Computed values

formula  space group  system  observed  functional  result
orthorhombic LaGaO₃  Pnma  with r2SCAN cell and atomic positions  band gap = 4.4 eV (orthorhombic perovskite)  mBJ  calculated E_gap 4.55 eV
half-Heusler HfPdSn  -  -  volume = 20.83 Å³/atom (diffraction)  vdW-DF2  cell volume per atom 23.1 Å³/atom
BaV₂O₆·H₂O  P2₁2₁2₁  -  -  r²SCAN0  modulus of elasticity in shear (isotropic) 18.6 GPa; E (polycrystalline average) 47.4 GPa; isotropic Poisson's ratio 0.273; C11 65.5 GPa; C12 30.9 GPa; C13 24.7 GPa
NiCr₂O₄  Fd3̄m  -  volume = 10.24 Å³/atom (302 K, diffraction)  optB86b-vdW  cell volume per atom 10.1 Å³/atom
ZnAl₂O₄ spinel  Fd3̄m  -  volume = 9.44 Å³/atom (diffraction)  HSEsol  cell volume per atom 9.2 Å³/atom
CdI2-type TiTe₂  -  -  -  revPBE+D3  magnetization M 0.00 μB/atom
Ni3V2O8  Cmce  -  -  optB86b-vdW  heat of formation -1.74 eV atom⁻¹
B2 ZrCo  Pm-3m  -  volume = 16.29 Å³/atom (diffraction)  GGA-PBE  cell volume per atom 16.3 Å³/atom